Compound  Space group  System  Theory  Result  experimental value
brannerite-type zinc metavanadate  -  -2.4% [010] uniaxial strain  PET-OMAD-S (machine-learned potential)  volume 11.4 A^3/atom  unstrained ZnV2O6 (C2): volume = 11.07 Å³/atom (diffraction)
Cr4Mo3N8Zr  Cm, No. 8  -  PBEsol  a-axis length 22.05 Å; lattice parameter b 2.802 Å; c lattice constant 4.854 Å; mass per unit volume 7.930 g cm⁻³; mean distance to the closest neighbouring atom 2.046 Å; conventional unit cell angle β 102.5 °  -
Heusler AlRu2Ti  Fm-3m, No. 225  -  PBE  volume 14.2 A^3/atom  -
Fe3Co2Pt  P-3m1  -  PBEsol  near-Fermi-level density of states (DOS, window half-width ≈ 0.2 eV) 1.058 states/eV per atom; near-EF spin polarization -72.70 %; highest spin moment of any atom 2.736 μ_B  -